Calculated properties

formula & space group & system & lab value & method & calculated band gap E_g [eV] \\
\hline
cubic Ba1 La1 O6 Sn2 & No. 225 & cell parameters taken from BaLaAl2O6 & - & HSE06 & 0.0 \\
rhombohedral Al1 In2 N4 Sc1 & No. 166 & - & - & HSE06 & 2.9 \\
triclinic Br1 Cl2 Ga1 & No. 1 & - & - & GLLB-SC & 5.2 \\
hexagonal Cu1 Hf1 Zn1 & No. 187 & - & - & HSE03 & 0.0 \\
orthorhombic C1 Si7 & No. 38 & - & - & LDA & 0.0 \\
orthorhombic Al1 In5 P6 & No. 25 & cell parameters taken from In5AlAs6 & - & HSE06 & 1.1 \\
AlSiTe3 & C2/m & - & - & LDA (VWN) & 1.1 \\
TiAuIn & F-43m & - & - & HSE06 & 0.7 \\
trigonal Cd3 S2 Se4 Zn3 & No. 156 & +1.6% [1-100] uniaxial strain, lateral dimensions fixed & - & HSE06 & 1.7 \\
tetragonal Hg4 S2 Se1 Te1 & No. 121 & cell parameters taken from Cd4S2SeTe & - & HSE06 & 0.0 \\
tetragonal Au3 Mg1 Mo2 & No. 123 & - & - & HSE06 & 0.0 \\
trigonal Mg1 O6 Zn5 & No. 156 & - & - & N12 & 1.6 \\
tetragonal Au & No. 139 & - & Au (Fm-3m): band gap 0 eV (a metal, no gap) & HSE06 & 0.0 \\
chalcopyrite CuGaS2 & - & -3% [110] uniaxial strain, lateral dimensions fixed & unstrained CuGaS2 (chalcopyrite, I-42d): band gap 2.5 eV (298 K, direct) & HSE06 & 2.3 \\
orthorhombic Pt1 Rh3 & No. 65 & - & - & HSE06 & 0.0 \\
LaGa4 & I4/mmm & - & - & HSE06 & 0.0 \\
hexagonal Al1 Rb1 Si1 & No. 194 & cell parameters taken from KAlSi & - & M05-2X & 2.4 \\
triclinic Mo1 Nb2 Ni3 Ru3 W3 & No. 2 & - & - & HSE06 & 0.0 \\
CsInBr2 & R-3m & +0.75% biaxial strain in the (0001) plane & - & mBEEF & 3.3 \\
tetragonal Al2 In3 P5 & No. 119 & - & Al2 In3 P5 (alloy, P63mc): band gap 2.23 eV (nanostructure, 300 K, photoluminescence) & HSE06 & 2.1 \\
rhombohedral Br6 Cs2 In1 Sc1 & No. 148 & - & - & LDA & 2.2 \\
orthorhombic Si2 Ta3 Ti1 & No. 42 & - & - & MS-PBEl & 0.0 \\
cubic Cu1 Mg1 Pd2 & No. 225 & - & - & MS0 & 0.0 \\
GaSb & P63mc & on the lattice of InSb & unstrained GaSb (phase not stated): band gap 0.7 eV (direct, Γ15v-Γ1c transition) & PBEsol & 0.0 \\
trigonal As1 B6 P2 Sb3 & No. 156 & - & - & evGW0@r2SCAN & 0.8 \\
orthorhombic Bi2 Ga1 Sb1 Sn1 Zn1 & No. 44 & - & - & r2SCAN+SOC & 0.0 \\
trigonal Al2 As3 Ga1 & No. 156 & +1.6% (11-20) biaxial strain & - & GW (G0W0 from PBEsol) & 1.6 \\
ZrPtCuSn & F-43m & - & - & rev-vdW-DF2 & 0.0 \\
CaB2SiO6 & R-3 & -1% biaxial strain in the (11-20) plane & - & HSE06 & 7.9 \\
HfZrAu8 & P4/m & - & - & HSE06 & 0.0 \\
orthorhombic Ge1 Pt3 Si2 Ti1 Zr2 & No. 44 & - & - & QSGW & 1.7 \\
tetragonal Au1 Ge1 In2 Sr1 & No. 107 & +1% [110] uniaxial strain & - & HSE03 & 0.0 \\